DFT-r2SCAN predicts that hexagonal Ru₆CaP₄ in P6̄m2 has an atomic volume of 13.9 Å³/atom.

rev-vdW-DF2 gives monoclinic As₂TeSe₂ in C2/m an atomic volume of 25.7 Å³/atom.

DFT-r2SCAN predicts that monoclinic MoCaN₃ in C2/m has an atomic volume of 13.9 Å³/atom.

DFT-r2SCAN gives TiGaGe in Cmcm an atomic volume of 15.8 Å³/atom.

In the lab, Mo2Hf (Fd-3m) shows a volume of 18.13 Å³/atom (diffraction). r²SCAN+rVV10 predicts that cubic Mo₂Hf in Fd3̄m has an atomic volume of 17.8 Å³/atom.

Measurements on (C2H7ON4)(C2N3) (C2/c) find a volume of 9.76 Å³/atom (130 K, diffraction). r²SCAN+rVV10 predicts that (C2H7ON4)(C2N3) in C2/c has an atomic volume of 9.4 Å³/atom.

DFT-r2SCAN predicts that cubic CuPd₇ in Fm3̄m has an atomic volume of 14.6 Å³/atom.

DFT-r2SCAN gives hexagonal Ti₃Mg₂O₈ in P6₃mc an atomic volume of 10.9 Å³/atom.